formula & space group & case & theory & remark & result & experiment \\
\hline
Mn3Sn & P63/mmc & - & PBEsol & - & net moment 1.24 μB per atom & - \\
AlCl₃ (aluminum chloride) & C2/m & (001)-plane biaxial strain: +2% & HSE06 & - & calculated smallest direct gap 6.667 eV & - \\
HfSi3C2Ge2 & Pm & - & PET-OMat-S (machine-learned potential) & without LO-TO splitting & top optical phonon 892 cm⁻¹ & - \\
Ga4TeSe2S & P3m1 & - & PET-OMat-S+D3(BJ) (machine-learned potential) & - & elastic constant C44 10.85 GPa; Poisson's ratio (Hill average) 0.203 & - \\
monoclinic MgSn$_{5}$O$_{6}$ & No. 6 & - & MACE-MPA-0+D3(BJ) (machine-learned potential) & - & energy of formation -1.56 eV per atom & - \\
Ti4GaAl3 & Cmmm & - & PBEsol & - & volume 15.6 Å³ per atom & - \\
wurtzite indium(III) nitride & No. 186 & - & HSEsol & - & calculated band gap 0.68 eV & band gap 0.7 eV (wurtzite, 298 K, approximate) \\
CoNi2B3 & C2/m & at 1.5 GPa & r²SCAN & - & volume 7.8 Å³ per atom & - \\
tetragonal zirconium silicon telluride (ZrSiTe) & No. 129 & ε$_{biax}$ = +1% in the (100) plane & PET-OMat-S+D3(BJ) (machine-learned potential) & - & lowest optical phonon at the zone centre (negative if imaginary) 97.10 cm⁻¹ & - \\
orthorhombic chromium sulfur bromide (CrSBr) & No. 59 & uniaxial strain ε = +1.6% along [001] & LDA & - & net moment 1.00 μB per atom & unstrained CrSBr (orthorhombic layered van der Waals, Pmmn): saturation moment per atom 0.9167 μB (single crystal, in a saturating field, magnetization) \\
orthorhombic silver copper sulfide (AgCuS) & No. 63 & P = 15 GPa & PBEsol & - & density 8.309 g/cm³; mean distance to the nearest neighbour 2.414 Å; shortest distance from Cu to its first shell of neighbours 2.257 Å; longest distance from Cu to its first shell of neighbours 2.257 Å; change in volume -22.84 % & AgCuS (stromeyerite, Cmcm) at ambient pressure: density 6.26 g/cm³ \\
PbSiCSn & P3m1 & - & rev-vdW-DF2 & - & energy of formation 0.46 eV per atom & - \\
InGa3TeSe3 & P3m1 & - & LDA & doubtful: it includes the strain energy of another functional's geometry & energy of formation -0.41 eV per atom & - \\
monoclinic Cd$_{5}$Hg$_{3}$Te$_{8}$ & No. 6 & Pm ordering, 46% unlike pairs & r²SCAN & doubtful & calculated band gap 0.38 eV & - \\
HfRuTiN3 & P3m1 & - & PBE & - & density 9.843 g/cm³; mean distance to the nearest neighbour 2.161 Å; lattice constant a 3.202 Å; lattice constant c 7.021 Å; mean distance from the Ru site to its 6 nearest neighbours 2.141 Å & - \\
orthorhombic CdSn$_{5}$Se$_{6}$ & No. 35 & +1% [010] uniaxial strain, lateral dimensions fixed & LDA & - & density of states within about 0.4 eV of the Fermi level 0.184 states/eV per atom & - \\